Formula	Space group	Case	measured	Functional	VRH Poisson's ratio	Polycrystalline longitudinal elastic wave velocity v_l [km/s]	Shear sound speed (polycrystalline) [km/s]	θ_D from the mean sound velocity [K]
cubic intermetallic Pd7Pb	#225	with the lattice vectors of Ag7Pb	-	GGA-PBEsol	0.370	3.000	1.361	174.8
C15 TaV2	-	-	Poisson's ratio 0.375 (300 K, resonant ultrasound spectroscopy), Debye temperature 295 K (polycrystal, from elastic constants, resonant ultrasound spectroscopy)	GGA-PBEsol	0.411	4.985	1.939	267.7
V7Ir	Im-3m	-	-	BEEF-vdW	0.387	5.748	2.471	349.5
PbIn2O4	Fd-3m	on the lattice of CaIn2O4	-	HSE06 hybrid DFT	0.440	4.930	1.610	224.8
cubic intermetallic WMg6	#225	-	-	DFT-LDA	0.297	5.158	2.771	333.8
cubic ordered W0.5Mo0.5	#227	-	-	DFT-LDA	0.305	5.793	3.067	411.4
cubic Pb2AlNbO6 (lead aluminum niobium oxide)	#225	-	-	DFT-LDA	0.282	6.105	3.365	493.0
cubic BaBiN3 (barium bismuth nitride)	#221	-	-	GGA-PBEsol	0.344	4.261	2.079	272.8